Simulation summary

In<sub>3</sub>GaS<sub>4</sub>Te<sub>2</sub> in Cm by PBEsol (remark: without LO-TO splitting) -> highest phonon wavenumber at q = 0 (without LO–TO splitting) 371 cm^-1
GaAl<sub>5</sub>N<sub>5</sub>Sb in P3m1 by PET-OMat-S (machine-learned potential) (remark: without LO-TO splitting) -> highest phonon wavenumber at q = 0 (without LO–TO splitting) 807 cm^-1
Ga<sub>5</sub>Al<sub>2</sub>P<sub>3</sub>Sb<sub>4</sub> in R3m, ε<sub>biax</sub> = -3% in the (0001) plane by PBEsol (remark: doubtful: differences from other cells or methods may come from unequal k-meshes, smearings or other settings; without LO-TO splitting) -> highest phonon wavenumber at q = 0 (without LO–TO splitting) 431 cm^-1
PdCu2Sn4 in R-3m by r2SCAN (remark: without LO-TO splitting) -> highest phonon wavenumber at q = 0 (without LO–TO splitting) 192 cm^-1
antiperovskite La3InO in Pm-3m, +1.5% uniaxial strain along [110] by PBEsol (remark: without LO-TO splitting) -> highest phonon wavenumber at q = 0 (without LO–TO splitting) 356 cm^-1
Ti<sub>2</sub>AuB<sub>2</sub> in Cmmm by PET-OMAD-S (machine-learned potential) (remark: without LO-TO splitting) -> highest phonon wavenumber at q = 0 (without LO–TO splitting) 815 cm^-1
Pt5Cu in Cmmm by r2SCAN (remark: without LO-TO splitting) -> highest phonon wavenumber at q = 0 (without LO–TO splitting) 197 cm^-1
InGa3PAs3 in Amm2 by PBEsol (remark: without LO-TO splitting) -> highest phonon wavenumber at q = 0 (without LO–TO splitting) 312 cm^-1
ferroelectric lithium niobate, +2.4% axial strain in the [0001] direction by PBEsol (remark: without LO-TO splitting) -> highest phonon wavenumber at q = 0 (without LO–TO splitting) 870 cm^-1; vs experiment: unstrained LiNbO3 (R-3): highest zone-centre phonon = 738 cm⁻¹ (powder, Raman scattering)
zinc-blende CdTe in F-43m, -0.8% uniaxial strain along [110] by bond-order (force field) (remark: without LO-TO splitting) -> highest phonon wavenumber at q = 0 (without LO–TO splitting) 185 cm^-1; vs experiment: unstrained CdTe (F-43m): highest zone-centre phonon = 141 cm⁻¹ (Raman scattering)
nickel carbide in R-3c, ε<sub>biax</sub> = +2.4% in the (0001) plane, all other strains zero by HSE06 (remark: without LO-TO splitting) -> highest phonon wavenumber at q = 0 (without LO–TO splitting) 672 cm^-1
Zr<sub>2</sub>SnS<sub>5</sub>Te in P1 by rVV10 (remark: without LO-TO splitting) -> highest phonon wavenumber at q = 0 (without LO–TO splitting) 312 cm^-1
ZrNiSi in Pnma by PET-OMAD-S (machine-learned potential) (remark: without LO-TO splitting) -> highest phonon wavenumber at q = 0 (without LO–TO splitting) 401 cm^-1
In<sub>4</sub>Al<sub>3</sub>As<sub>2</sub>Bi<sub>5</sub> in R3m, fixed In<sub>4</sub>Al<sub>3</sub>As<sub>2</sub>Sb<sub>5</sub> cell by PET-OMat-S (machine-learned potential) (remark: without LO-TO splitting) -> highest phonon wavenumber at q = 0 (without LO–TO splitting) 348 cm^-1
ZrRhPdAu in Pmmm, -1.6% axial strain in the [010] direction by r2SCAN (remark: without LO-TO splitting) -> highest phonon wavenumber at q = 0 (without LO–TO splitting) 197 cm^-1
MoNi<sub>3</sub>Al<sub>2</sub> in P4/mmm by BEEF-vdW (remark: without LO-TO splitting) -> highest phonon wavenumber at q = 0 (without LO–TO splitting) 318 cm^-1
Mg<sub>2</sub>Sc<sub>2</sub>Ni in I4/mmm, ε<sub>biax</sub> = -1% in the (001) plane by r2SCAN (remark: without LO-TO splitting) -> highest phonon wavenumber at q = 0 (without LO–TO splitting) 277 cm^-1
Ca<sub>2</sub>Au in Cmce, +1% axial strain in the [100] direction by PET-OMat-S (machine-learned potential) (remark: without LO-TO splitting) -> highest phonon wavenumber at q = 0 (without LO–TO splitting) 171 cm^-1
L10 NiFe in P4/mmm by optPBE-vdW (remark: without LO-TO splitting) -> highest phonon wavenumber at q = 0 (without LO–TO splitting) 281 cm^-1
cubic copper(I) nitride, +3% strain along [111], no Poisson relaxation by r2SCAN (remark: without LO-TO splitting) -> highest phonon wavenumber at q = 0 (without LO–TO splitting) 640 cm^-1; vs experiment: Cu3N (cubic anti-ReO3, Pm-3m): highest zone-centre phonon = 629.1 cm⁻¹ (film, FTIR reflectivity and transmissivity)
Sc<sub>5</sub>Ni<sub>3</sub> in P4/mmm by HSE06 (remark: without LO-TO splitting) -> highest phonon wavenumber at q = 0 (without LO–TO splitting) 240 cm^-1
InGaAsSb in Cc by LDA (remark: without LO-TO splitting) -> highest phonon wavenumber at q = 0 (without LO–TO splitting) 254 cm^-1
Ba<sub>4</sub>BiAsO<sub>8</sub> in Cmmm, -1.5% axial strain in the [100] direction by r2SCAN (remark: without LO-TO splitting) -> highest phonon wavenumber at q = 0 (without LO–TO splitting) 681 cm^-1
Mn<sub>2</sub>CoSn in F-43m by r2SCAN (remark: without LO-TO splitting) -> highest phonon wavenumber at q = 0 (without LO–TO splitting) 245 cm^-1